Lattice constant c, by material and method

### CsNiCl3-type CsCdBr3
| source | value | notes |
|---|---|---|
| lab | 6.726 Å | hexagonal |
| lab | 6.722 Å | X-ray diffraction |
| lab | 6.73 Å | RbNiCl3 type, X-ray diffraction |
| PBE | 6.913 Å | calculated |
| PBEsol | 6.704 Å | calculated |
| r²SCAN | 6.764 Å | calculated |

### K4RuN6O12 (R-3)
| source | value | notes |
|---|---|---|
| lab | 22.206 Å | diffraction |
| r²SCAN | 22.3 Å | calculated |

### Sm2O3 (P-3m1)
| source | value | notes |
|---|---|---|
| lab | 5.94 Å | A-type, Zr-stabilised, not pure Sm2O3 |
| PBEsol | 5.764 Å | calculated |

### YbNi4As2 (P42/mnm)
| source | value | notes |
|---|---|---|
| lab | 3.751 Å | powder X-ray diffraction |
| r²SCAN | 3.7 Å | calculated |

### Zr9Ni2P4 (P4/mbm)
| source | value | notes |
|---|---|---|
| lab | 3.643 Å | 296 K, diffraction |
| PBE | 3.677 Å | calculated |

### ZrNBr (R-3m)
| source | value | notes |
|---|---|---|
| lab | 29.2 Å | 270 K, powder neutron diffraction |
| r²SCAN+D3(BJ) | 29.28 Å | calculated |
| PBE+D3(BJ) | 29.2 Å | calculated |

### Nd3NiGaS7 (P63)
| source | value | notes |
|---|---|---|
| lab | 6.084 Å | powder XRD |
| PBE | 6.241 Å | calculated |

### RhF3 (R-3c)
| source | value | notes |
|---|---|---|
| lab | 13.55 Å | - |
| lab | 13.65 Å | D0_12 |
| PBE | 13.77 Å | calculated |
| PBEsol | 13.57 Å | calculated |
| r²SCAN | 13.6 Å | calculated |

### Rb3Mn2Cl7 (I4/mmm)
| source | value | notes |
|---|---|---|
| lab | 26.14 Å | diffraction |
| lab | 26.146 Å | Sr3Ti2O7 type, X-ray powder diffraction |
| PBE | 26.36 Å | calculated |

### ErCoGa5 (P4/mmm)
| source | value | notes |
|---|---|---|
| lab | 6.756 Å | HoCoGa5 type |
| PBEsol | 6.688 Å | calculated |
| PBE | 6.792 Å | calculated |

### Sr2YFe3O8 (P4/mmm)
| source | value | notes |
|---|---|---|
| lab | 11.675 Å | diffraction |
| PBE+U | 11.88 Å | calculated |

### PrRu2Ge2 (I4/mmm)
| source | value | notes |
|---|---|---|
| lab | 10.022 Å | CeAl2Ga2 type |
| PBEsol | 9.895 Å | calculated |